Simulation summary

Ga2GeSi2Te3 in R3m | rev-vdW-DF2 | V/N: 28.0 Å³/atom
monoclinic SbSe₂ in No. 12 | r2SCAN+rVV10 | V/N: 29.0 Å³/atom
tetragonal BaY₂Mg₂C₃ in No. 123 | r²SCAN | V/N: 20.9 Å³/atom
VO2(B) in C2/m | r2SCAN+rVV10 | V/N: 11.2 Å³/atom; vs measured: volume 11.42 Å³/atom (diffraction)
monoclinic Cu₂O(O₂) in No. 15 | r2SCAN+U | V/N: 10.0 Å³/atom
hexagonal W₃SiN₆ in No. 193 | r²SCAN | V/N: 10.5 Å³/atom
Mg3Sb2As4 in C2/c | r2SCAN+rVV10 | V/N: 28.1 Å³/atom
trigonal CuIn₃Si₂ in No. 164 | r²SCAN | V/N: 22.2 Å³/atom
BaHgGe2O6 in P21 | r²SCAN | V/N: 17.3 Å³/atom
monoclinic SnSi₂O₅ in No. 5 | r2SCAN+rVV10 | V/N: 13.6 Å³/atom
trigonal Sr₂CdO₃ in No. 164 | r2SCAN+rVV10 | V/N: 15.4 Å³/atom
AlO(NO3) in P21/c | r2SCAN+rVV10 | V/N: 11.3 Å³/atom
rhombohedral Na₅MnOF₅ in No. 160 | r2SCAN+U | V/N: 12.4 Å³/atom
monoclinic Ag₃GaSiO₅ in No. 9 | r²SCAN | V/N: 13.4 Å³/atom
orthorhombic Nb₂S₅ in No. 51 | r2SCAN+rVV10 | V/N: 19.9 Å³/atom
monoclinic Co(IO₃)₄ in No. 4 | r2SCAN+U | V/N: 14.6 Å³/atom